Computed values

- cubic Sc₂MnS₄ [Fd3̄m], +1.6% [001] uniaxial strain: GGA-PBE maximum site-projected spin moment 4.074 Bohr magnetons, strain energy Es 0.930 meV/atom, stress along the uniaxial loading direction (positive for tension) 0.907 GPa; vs measured: unstrained Sc2MnS4 (cubic spinel, Fd-3m): ordered moment = 5.27 μB (single crystal, for Mn, 1.38 K, single-crystal neutron diffraction refinement)
- orthorhombic Cs₆VSiF₁₄ [Cmmm]: PBE+U magnetization M 0.0 Bohr magnetons per atom
- monoclinic Sc₃InGa₂N₆ [C2]: PET-MAD-S 1.6 (machine-learned potential) formation enthalpy -1.1 eV atom⁻¹
- tetragonal CdRhGe₃ [I4mm]: GGA-PBE (remark: doubtful: it includes the strain energy of another functional's geometry) formation enthalpy 0.0 eV atom⁻¹
- orthorhombic Ga₂AlPSb₂ [Imm2]: PET-OMat-S (machine-learned potential) Hill shear modulus 32.68 GPa, polycrystalline Young's modulus (Hill) 81.39 GPa, Hill-averaged Poisson ratio 0.245, empirically estimated Vickers hardness 4.935 GPa, longitudinal sound speed in the polycrystalline material 4.604 km/s, polycrystalline transverse sound velocity 2.675 km/s
- orthorhombic Al₄PAs₂Sb [Pmm2], lattice parameters set to Ga₄PAs₂Sb values: GGA-PBEsol frequency of the lowest Γ-point optical mode (negative values denote imaginary frequencies) 60.19 cm⁻¹
- tetragonal NaEuZn₂ [P4/mmm]: GGA-PBE (remark: not the ground state) formation enthalpy -0.1 eV atom⁻¹
- cubic Co₂P [Fm3̄m]: GGA-PBEsol (remark: without LO-TO splitting) highest-frequency Γ mode without LO–TO splitting 424 cm⁻¹